DFT results

1. 3R-AgCrO$_2$: DFT-HSE06 computed least direct gap 3.76 eV; vs expt.: smallest direct gap 2.9 eV (powder, diffuse reflectance)
2. La$_4$O$_4$BrCl$_3$ [P4mm]: r²SCAN shifted to the HSE06 gap refractive index at long wavelengths 1.98, electronic permittivity 3.91, refractive index at 589 nm 2.01, birefringence at long wavelengths 0.034, birefringence at 589 nm 0.035, Abbe number 42
3. Mg2Pd8Pt3 [P-1]: DFT-r2SCAN mean Bader basin volume (Mg) 5.2 Å³, mean Bader basin volume (Pd) 16.5 Å³, mean Bader basin volume (Pt) 18.1 Å³
4. BaMnF$_6$ (barium manganese fluoride) [R-3]: r²SCAN+U site moments (Mn) 2.49 μB